First-principles data

HfTi2Nb3N6 (C2/m) (-2% uniaxial strain along [001]) was studied in PBEsol, where its DOS near EF (about ±0.4 eV) equals 0.417 states/eV per atom, its energy difference ΔE with respect to the unstrained lattice equals 4.975 meV atom⁻¹ and its applied uniaxial stress (σ > 0 for tension) equals -7.736 GPa.

Within LDA, CSi3O8 (C2/m) (remark: doubtful: it includes the strain energy of another functional's geometry) is found to have an E_form of -2.24 eV atom⁻¹.

Within r2SCAN, cubic Pt₃Al (No. 221) (in the Pt₃In lattice) is found to have a computed bandgap energy of 0.00 eV.

hexagonal CrIn₂TiO₆ (No. 187) was studied in LDA, where its computed bandgap energy equals 0.00 eV.

cubic ordered Zr₀.₇₅Ti₀.₂₅Se₂ (No. 215) was studied in MACE-MPA-0 (machine-learned potential), where its average volume per atom equals 23.8 Å³/atom.

alpha-germanium telluride (No. 160) was studied in PBEsol, where its hole effective mass (harmonic mean over directions) equals 0.134 m0. When it is measured, the hole mass is 0.3 m_e (2e+20 carriers per cm³, density-of-states).

rhombohedral ordered W₀.₅Mo₀.₅S₂ (No. 160) (+3% equibiaxial strain in (0001)) was studied in GFN1-xTB (tight binding), where its average volume per atom equals 18.0 Å³/atom.

hexagonal Ag₃Sb (No. 187) was studied in PBEsol, where its E_form equals 0.14 eV atom⁻¹. Measurements on Ag3Sb (phase not stated) find a formation enthalpy of -23 kJ/mol (298 K).

Within rVV10, hexagonal ordered W₀.₂₅Mo₀.₇₅Se₂ (No. 187) is found to have an average volume per atom of 21.3 Å³/atom.

MoCoB (Pnma) was studied in PBE, where its DOS near EF (about ±0.4 eV) equals 0.558 states/eV per atom.

Within PBE, rhombohedral Ga₂Al₅P₂As₅ (No. 160) (-1.5% strain applied along the [11̄00] axis) is found to have an average volume per atom of 22.6 Å³/atom.

bcc iron (relaxed from Fmmm) was studied in PET-OMat-S (machine-learned potential), where its average volume per atom equals 11.4 Å³/atom. Experimentally, Fe (Im-3m) has a volume of 11.84 Å³/atom (diffraction).

Within PET-OMat-S (machine-learned potential), hexagonal LaCu₃Pt₂ (No. 191) (-0.8% strain applied along the [11̄00] axis) is found to have an average volume per atom of 17.1 Å³/atom.

monoclinic Zr₆C₅ (No. 12) was studied in PET-OMAD-S (machine-learned potential), where its bulk modulus B0 equals 160 GPa.

AlSiGeTaO8 (I-4m2) (+1% biaxial strain in the (001) plane, other dimensions held) was studied in LDA (remark: doubtful), where its hole effective mass (harmonic mean over directions) equals 1.418 m0.

orthorhombic ordered In₀.₅Ga₀.₅P₀.₅As₀.₅ (No. 24) (uniaxial [010] strain of -1.5%, laterally clamped) was studied in PBE (remark: doubtful: the gap is so narrow that the bands may be inverted), where its hole effective mass (harmonic mean over directions) equals 0.060 m0.

4H-silicon carbide was studied in PBE, where its lattice parameter a equals 3.094 Å, its c lattice constant equals 10.13 Å, its crystal density equals 3.172 g/cm3 and its average nearest-neighbor distance equals 1.894 Å. As measured, SiC (P63mc) has a = 3.073, c = 10.115 Å (4H) and a density of 3.22 g/cm³ (4H, 298 K, from lattice parameters).

cubic Co (cobalt) (No. 227) was studied in EAM (force field), where its Voigt–Reuss–Hill shear modulus equals 74.59 GPa, its E_VRH equals 198.9 GPa and its energy with respect to the hexagonal close-packed structure equals 273.5 meV atom⁻¹. When Co (P63/mmc) is measured, the Young's modulus is 211 GPa (modulus in tension). When Co (hcp, P63/mmc) is measured, the shear modulus is 75.8 GPa.

Within PBEsol, monoclinic GaSc₂BN₄ (No. 6) is found to have an E_form of -1.17 eV atom⁻¹.

Within r2SCAN, tiemannite (mercury selenide) (+3% equibiaxial strain in (001)) is found to have a lowest ω_opt(Γ) (< 0 if imaginary) of 103.6 1/cm.

Within PBEsol, rhombohedral LiAgTa₂O₆ (No. 155) (+3% equibiaxial strain in (0001)) (remark: doubtful) is found to have a hole effective mass (harmonic mean over directions) of 2.220 m0.

rhombohedral MgMnZr₂O₆ (No. 146) was studied in PBE+U, where its highest spin magnetic moment among all atomic sites equals 4.610 μ_B.

Within r2SCAN, ThCr2Si2-type YIr₂Si₂ (at 9 gigapascals) is found to have a lowest ω_opt(Γ) (< 0 if imaginary) of 116.6 1/cm.

Within r2SCAN, tetragonal MnCo₂Pd (No. 99) (+3% strain applied along the [110] axis) is found to have a DOS near EF (about ±0.2 eV) of 0.677 states/eV per atom, an average electron speed at the Fermi level of 3.233 10⁵ m/s, a spin polarisation in the vicinity of the Fermi level of -59.05 % and a highest spin magnetic moment among all atomic sites of 3.736 μ_B.

Within PBEsol, tetragonal RbMg₂AsSe (No. 119) (-1% equibiaxial strain in (001)) is found to have an energy difference ΔE with respect to the unstrained lattice of 1.462 meV atom⁻¹ and an average in-plane stress (σxx + σyy)/2 (tensile > 0) of -0.728 GPa.

Within PBEsol, hexagonal NaMg₁₄V (No. 187) (under biaxial strain of +1.6% in the (0001) plane, other dimensions fixed) is found to have a total magnetic moment per atom of 0.20 μB/atom.

orthorhombic Pt₃Zn₃Sn₂ (No. 25) was studied in PBEsol (remark: doubtful), where its c lattice constant equals 5.822 Å and its longest Sn bond length in the first coordination shell equals 3.322 Å.

rhombohedral ordered CdSe₀.₅Te₀.₅ (No. 160) (+3% equibiaxial strain in (0001)) was studied in SevenNet-l3i5 (machine-learned potential), where its energy difference ΔE with respect to the unstrained lattice equals 12.29 meV atom⁻¹ and its average in-plane stress (σxx + σyy)/2 (tensile > 0) equals 1.931 GPa.

trigonal selenium (No. 154) (at 4.5 gigapascals) was studied in RPBE+D3, where its average volume per atom equals 22.7 Å³/atom. Experiment gives Se (P3221) at ambient pressure a volume of 27.10 Å³/atom (diffraction).

Within PBE, orthorhombic Ti₂HfCN₂ (No. 44) is found to have an E_form of -1.62 eV atom⁻¹.

Within PBEsol, HfZrNb2O8 (Amm2) (+1% biaxial strain in the (001) plane) (remark: doubtful: the average over energy may be far from the value at the Fermi level itself, and can even change the other way) is found to have a DOS near EF (about ±0.4 eV) of 0.562 states/eV per atom.

Within PBE, tetragonal Ca₂Ni₄Cu₂P₅ (No. 139) is found to have a lattice parameter a of 3.903 Å and a c lattice constant of 24.33 Å.